First-principles data

* Sr2Fe2OS2F2 in I4/mmm: r2SCAN meta-GGA magnetic moment 0.9 μ_B/atom
* trigonal Mo3S4Se2 in P3m1, fixed Zr3S4Se2 cell: PBEsol+SOC magnetic moment 0.2 μ_B/atom
* tetragonal CoAlGe in P4/nmm, +2% biaxial strain in (110), no Poisson relaxation: OFR2 magnetic moment 0.2 μ_B/atom
* trigonal Au2CrO2 in P-3m1, under biaxial strain of +1% in the (0001) plane: AM05 (remark: doubtful: the k-mesh, or the interpolation on it, may be too coarse) magnetic moment 0.5 μ_B/atom
* cubic Co4Mn3Fe in Im-3m: HSE06 hybrid DFT magnetic moment 2.7 μ_B/atom
* orthorhombic FeCoB in Ima2: GGA-PBEsol magnetic moment 1.0 μ_B/atom
* orthorhombic FePt3B2 in Fmm2, fixed FeNi3B2 cell: r2SCAN meta-GGA magnetic moment 0.3 μ_B/atom
* CuMoO4-III, under biaxial strain of -4.5% in the (010) plane: HSE06 hybrid DFT (remark: not the ground state) magnetic moment 0.2 μ_B/atom
* tetragonal FeAu3 in I4/mmm: HSE06 hybrid DFT magnetic moment 0.9 μ_B/atom [observed: FeAu3 (alloy, Fm-3m): saturation moment per atom 0.725 μB]
* tetragonal FeCuAl in P4/nmm: r2SCAN meta-GGA magnetic moment 0.8 μ_B/atom
* A15 V3Au in Pm-3n, on the lattice of V3Ga: optB88-vdW magnetic moment 0.1 μ_B/atom
* trigonal Fe3Co4Ge2 in P-3m1: r2SCAN meta-GGA magnetic moment 1.6 μ_B/atom